First-principles data

1. MoWS4 in P-6m2, -1% biaxial strain in the (0001) plane: PET-MAD-S 1.6+D3(BJ) (machine-learned potential) (remark: without LO-TO splitting) highest zone-center phonon frequency 447 cm-1
2. Ga3O4 in Fd-3m, No. 227: PET-OMat-S (machine-learned potential) volume 11 Å³/atom
3. NiCoRuAl3 in P4mm, No. 99: PET-OMat-S (machine-learned potential) shear modulus (Hill average) 95.23 GPa, Young's modulus (Hill average) 240.9 GPa, elastic constant C11 249.5 GPa, elastic constant C12 133.5 GPa, elastic constant C13 119.5 GPa, elastic constant C33 294.7 GPa
4. ZrPtS4 in P2/m, No. 10, (100) biaxial strain, ε = -4.5%: GW (G₀W₀@PBE) (remark: doubtful: the step to a band edge, which was taken from another method's bands, may not hold here) computed smallest direct gap 1.257 eV
5. Al2AsP in P-4m2, No. 115, uniaxial [001] strain of -3%: GW (G₀W₀@PBEsol) computed band gap 1.8 eV
6. InGa2Al2N5 in Cm, No. 8: r2SCAN mean electron effective mass 0.22 m_e
7. Ga2BP3 in Imm2, No. 44, (001) biaxial strain, ε = -1.5%: PBEsol lattice constant a 3.535 Å, lattice constant b 10.69 Å, lattice constant c 5.255 Å, density 4.068 g/cm³, mean distance to the nearest neighbour 2.092 Å, shortest distance from Ga to its first shell of neighbours 2.305 Å
8. TaSi in Cmmm, No. 65: LDA (remark: without LO-TO splitting) highest zone-center phonon frequency 400 cm-1
9. Ru2IrAg in Pmm2, No. 25, (001) biaxial strain, ε = -1%: PBEsol lattice constant a 2.686 Å, lattice constant b 17.53 Å, lattice constant c 4.817 Å, density 14.71 g/cm³, mean distance to the nearest neighbour 2.622 Å, shortest distance from Ru to its first shell of neighbours 2.573 Å
10. TiSn in P-3m1: PBE density of states within about 0.2 eV of the Fermi level 0.925 states/eV per atom, mean Fermi velocity 2.626 10⁵ m/s, spin polarisation near the Fermi level -29.24 %, largest spin moment on one atom 0.867 μB
11. Al4TeSe2S in P3m1, No. 156: LDA volume 25 Å³/atom
12. SiZrCN in P4/mmm, No. 123: r2SCAN volume 11 Å³/atom
13. ditungsten nitride in R-3m, No. 166: PBEsol density of states within about 0.2 eV of the Fermi level 0.541 states/eV per atom, mean Fermi velocity 4.104 10⁵ m/s
14. ScBiMn2O6 in R3, No. 146, uniaxial [0001] strain of +3.6%: PBE0 largest spin moment on one atom 4.337 μB
15. Cu3Au-type MnZn3: PBE (remark: not the ground state) density of states within about 0.2 eV of the Fermi level 0.576 states/eV per atom, mean Fermi velocity 4.959 10⁵ m/s, spin polarisation near the Fermi level -30.26 %, largest spin moment on one atom 2.897 μB, energy relative to the P63/mmc structure -8.77 meV/atom; vs measured: MnZn3 (α): ordered moment = 2.5 μB (for Mn, neutron diffraction)
16. Pd2MgNiO4 in C2/m: PBE volume 11 Å³/atom
17. AgAl in P-6m2, No. 187, uniaxial [0001] strain of +0.8%: LDA density of states within about 0.2 eV of the Fermi level 0.265 states/eV per atom, mean Fermi velocity 9.793 10⁵ m/s
18. Sr2ZrPbO6 in P4/mmm, No. 123: SevenNet-l3i5 (machine-learned potential) volume 15 Å³/atom
19. TiO2(B) in C2/m: vdW-DF-cx mean electron effective mass 1.98 m_e; vs measured: TiO2 (anatase, I41/amd): electron mass = 1 m_e (approximate)
20. tantalum pentoxide in Pmmn, No. 59: optB88-vdW formation energy -3.1 eV/atom; vs measured: Ta2O5 (β): formation enthalpy = -489 kcal/mol (powder, 298.15 K, combustion bomb calorimetry)
21. Pt6Ge2Si in P-6, No. 174: PBEsol (remark: without LO-TO splitting) highest zone-center phonon frequency 363 cm-1
22. Ga2AlSbAs2 in I-4m2, No. 119: PBEsol density 4.917 g/cm³, mean distance to the nearest neighbour 2.501 Å, lattice constant a 4.128 Å, lattice constant c 17.36 Å, mean distance from the Sb site to its 4 nearest neighbours 2.602 Å
23. WSeTe in P-3m1, No. 164, ordered, space group P-3m1, 14% unlike pairs: r2SCAN (remark: doubtful: it includes the strain energy of another functional's geometry) energy relative to the P-6m2 order with 0% unlike pairs -0.935 meV/atom
24. Li6O2ClBr in P4/mmm, No. 123: HSE06@PBE computed smallest direct gap 6.212 eV
25. SnSi2 in C2/m, No. 12: PBE0@PBE computed smallest direct gap 1.754 eV
26. YSc2InN4 in I4/mmm, +2.25% uniaxial strain along [100]: PET-MAD-S 1.6 (machine-learned potential) lowest optical phonon at the zone centre (negative if imaginary) 117.2 cm⁻¹
27. SnHfN2 in Ima2, No. 46: PBEsol hole mass (harmonic mean over directions) 0.686 m_e
28. AgLiTa2S6 in Cmmm, No. 65, P = 6 GPa: PBEsol volume 18 Å³/atom
29. tetragonal zirconia, +2.25% [110]/[001] shear strain: rigid-ion Morse (force field) (remark: doubtful) energy relative to the unstrained cell 1.934 meV/atom, shear stress 2.502 GPa
30. Ba3SrMo4O16 in P1, No. 1, (010) biaxial strain, ε = +1.5%: r2SCAN (remark: doubtful) hole mass (harmonic mean over directions) 3.305 m_e
31. TaMoCN in P-6, No. 174: PBEsol formation energy -0.5 eV/atom
32. 4H-silicon carbide, (0001) biaxial strain, ε = -3%: GFN1-xTB (tight binding) volume 11 Å³/atom; vs measured: unstrained SiC (24-layer polytype, R3m): volume = 10.37 Å³/atom (diffraction)